DFT results

When tetragonal Ca<sub>4</sub>YSe<sub>5</sub> (I4/m) is calculated with r2SCAN+rVV10, the density of states within about 0.2 eV of the Fermi level is 0.235 states/eV per atom. We ran GGA-PBEsol on monoclinic Ba<sub>2</sub>Sr<sub>2</sub>HfSnS<sub>8</sub> (Pm) and found that its mean electron effective mass is 0.76 electron masses. We ran HSE06 hybrid DFT on a (0001) film of Ba2NiF6 (about 9 Å thick (on the ordered crystal's own axes), with Sr for the outermost Ba) and found that its calculated band gap is 6.24 eV. We ran HSEsol on La8P4Se3 (C2/m) and found that its density of states within about 0.4 eV of the Fermi level is 0.436 states/eV per atom. When Na2Te2AsPO10 (P1) is calculated with HSE06 hybrid DFT, the energy of mixing from NaTePO5 and NaTeAsO5 in the P-1 structure is 4.401 meV/atom. When a neutral sulfur vacancy defect (site 1 of 3) in monoclinic In<sub>2</sub>Ga<sub>2</sub>S<sub>5</sub>Se (C2) (30-atom supercell) is calculated with TM, the calculated widest gap near the Fermi level is 0.799 eV and the calculated gap between filled and empty levels is 0.799 eV. When a neutral cobalt vacancy defect (site 1 of 6) in trigonal Co<sub>6</sub>NiGe<sub>4</sub> (P3m1) (33-atom supercell) is calculated with r2SCAN meta-GGA (remark: doubtful), the density of states within about 0.4 eV of the Fermi level is 0.665 states/eV per atom, the spin polarisation near the Fermi level is -31.09 %, the net spin moment of the cell is 11.81 μB and the largest spin moment on one atom is 2.021 μB. We ran HISS on the (010) orthorhombic NaO surface (Immm) (9.7-Å-thick slab) and found that its calculated band gap is 3.86 eV. When K substituting for Sr in SrNiSn3 (I4mm) (1 in 5) is calculated with GGA-PBEsol, the density of states within about 0.4 eV of the Fermi level is 0.368 states/eV per atom. We ran HSE06 hybrid DFT on SrPd2Sb2 (P4/nmm) and found that its density of states within about 0.2 eV of the Fermi level is 0.363 states/eV per atom. When the (010) orthorhombic Ti<sub>2</sub>Pt<sub>3</sub> surface (Cmcm) (7.1-Å-thick slab) is calculated with rev-vdW-DF2 (remark: doubtful: it includes the strain energy of another functional's geometry), the surface energy is 1.86 J/m². When rhombohedral MgCN<sub>2</sub> (R-3m) is calculated with HSE06 hybrid DFT, the lattice constant a is 3.275 Å and the lattice constant c is 14.09 Å. In the lab, it shows a = 3.273, c = 14.128 Å (powder X-ray diffraction). We ran r2SCAN meta-GGA on a neutral rhodium-on-palladium antisite in delafossite RhPdO<sub>2</sub> (28-atom supercell) and found that its density of states within about 0.4 eV of the Fermi level is 0.274 states/eV per atom. When orthorhombic LaRhAl<sub>2</sub> (Cmcm) is calculated with GGA-PBEsol, the bulk modulus is 84 GPa. We ran BLYP on a bromine-on-oxygen substitution (next to 3 V) in monoclinic CaV<sub>2</sub>O<sub>5</sub> (P2<sub>1</sub>/m) (site fraction 1/20) and found that its net spin moment of the cell is 1 μB and its largest spin moment on one atom is 1.564 μB. When Cd4ZnS5 (I-4) is calculated with PET-OMat-S (machine-learned potential), the bulk modulus is 56 GPa. We ran HSE06 hybrid DFT on SmAu2Si2(100) surface (I4/mmm) (4.3 Å film) (remark: doubtful: it includes the strain energy of another functional's geometry) and found that its surface energy is 1.02 J/m². We ran WC on the (110) cubic TiRuRhAl surface (F-43m) (4.3-Å-thick slab) (remark: doubtful: it includes the strain energy of another functional's geometry) and found that its surface energy is 2.45 J/m². When the (001) orthorhombic LaFeAl<sub>4</sub> surface (Pmma) (6.9-Å-thick slab) is calculated with r2SCAN+SOC, the net magnetic moment is 0.37 μB per atom. When the (110) surface of RuPdGa2 (P4/mmm) (10.8 Å film) is calculated with mBEEF (remark: doubtful: it includes the strain energy of another functional's geometry), the surface energy is 1.35 J/m². When a nanosheet of monoclinic VSn<sub>2</sub>S<sub>4</sub>Se<sub>2</sub> (C2/m) (2-layer) is calculated with BEEF-vdW, the electron affinity is 6.17 eV. When monoclinic CoPtCu<sub>3</sub> (Cm) is calculated with GGA-PBEsol, the bulk modulus is 201 GPa. We ran GGA-PBEsol on a neutral gallium vacancy defect (6-fold site) in rhombohedral Y<sub>3</sub>Cu<sub>2</sub>Ga<sub>7</sub> (R-3m) (vs. pure elements, 48 atoms/cell) and found that its formation energy is 1.55 eV. We ran GGA-PBEsol on a neutral S vacancy (next to 2 Mo and 1 V) in VMo2TaS8 (Pmm2) (24-atom cell, from the pure elements) (remark: doubtful: it includes the strain energy of another functional's geometry) and found that its formation energy is 3.06 eV.